{"formula": "Pt6Ag9F2", "sg": "P-31m", "xc": "r²SCAN", "shear modulus μ [GPa]": 37, "modulus of elasticity [GPa]": 103}
{"formula": "TiMgBiLaO6", "sg": "#146", "xc": "r²SCAN", "formation enthalpy [eV per atom]": -2.91}
{"formula": "Na2Si6O13", "sg": "Aea2", "xc": "r²SCAN", "net spin moment [μB/atom]": 0.00}
{"formula": "OsRe3Zr2", "sg": "#148", "xc": "r²SCAN", "net spin moment [μB/atom]": 0.00}
{"formula": "ZrBaO2Te", "sg": "#99", "case": "H_i", "xc": "r2SCAN, against HSE06's band edges", "EC − ED [eV]": 0.49, "acceptor ionisation energy (EA − EV) [eV]": 0.91, "trap depth of the deepest defect level, relative to the nearest band edge [eV]": 0.49, "formation energy of H_i⁺ at the VBM [eV]": 0.26}
{"formula": "CaBa2Si2O5Br4", "sg": "#90", "xc": "an estimate of Ce³⁺'s light (PBEsol ΔSCF and a learned potential's force constants, scaled to measurement)", "remark": "in a strongly distorted host", "estimated Ce³⁺ 5d–4f photoluminescence (PL) energy [eV]": 3.20}
{"formula": "Bi3Pt2", "sg": "#148", "case": "(11-26) surface", "xc": "r²SCAN", "γ_surf [J/m^2]": 0.61}
{"formula": "Li2Ba4Si4O12Te", "sg": "I-42m", "xc": "r²SCAN", "atomic volume [Å³/atom]": 18.8}
{"formula": "Au3Cu4TlO12", "sg": "#204", "xc": "r²SCAN", "ρ [g/cm³]": 9.93, "E_compound − E_competing phases [meV per atom]": 38, "cohesive energy Ec [eV per atom]": 3.56}
{"formula": "Zn3Li2K2S5", "sg": "#82", "case": "P_S", "xc": "r²SCAN", "room-temperature linewidth of the acceptor emission band [eV]": 0.47, "Huang–Rhys parameter S of the defect center": 21.1}
{"formula": "InBrCl2", "sg": "#136", "xc": "r2SCAN+rVV10", "formation enthalpy [eV per atom]": -1.26}
{"formula": "Zr6Ge2Si", "sg": "#189", "xc": "r²SCAN", "shear modulus μ [GPa]": 75, "modulus of elasticity [GPa]": 188}
{"formula": "Ru4WSc3", "sg": "#229", "xc": "r²SCAN", "atomic volume [Å³/atom]": 15.7}
{"formula": "TiSc2N3", "sg": "#129", "xc": "r²SCAN", "net spin moment [μB/atom]": 0.00}
{"formula": "Sn3In3Au6Mg3Li7Na2", "sg": "#156", "xc": "r2SCAN+rVV10", "E_compound − E_competing phases [meV per atom]": 27, "cohesive energy Ec [eV per atom]": 2.97, "density of states at the Fermi level [per eV per atom]": 0.25}
{"formula": "ordered Ge0.5Si0.5P", "sg": "#160", "xc": "r²SCAN", "ρ [g/cm³]": 3.04, "E_compound − E_competing phases [meV per atom]": 29, "cohesive energy Ec [eV per atom]": 3.92}